Calculated properties

PtCoZnGa (F-43m)
functional: MACE-MPA-0 (machine-learned potential)
remark: not the ground state; without LO-TO splitting
highest Γ-point phonon frequency: 188 cm⁻¹

ordered Ga2.5Al0.5N2Sb (Pmm2)
functional: DFT-r2SCAN
remark: without LO-TO splitting
highest Γ-point phonon frequency: 694 cm⁻¹

Y2ZnGeO6 (R3)
functional: r²SCAN+D3(BJ)-ATM
remark: without LO-TO splitting
highest Γ-point phonon frequency: 701 cm⁻¹

β-silicon nitride, -2.25% uniaxial strain along [11-20]
functional: DFT-r2SCAN
remark: without LO-TO splitting
highest Γ-point phonon frequency: 1080 cm⁻¹
experiment: unstrained Si3N4 (P63/m): highest zone-centre phonon = 1047 cm⁻¹ (Raman)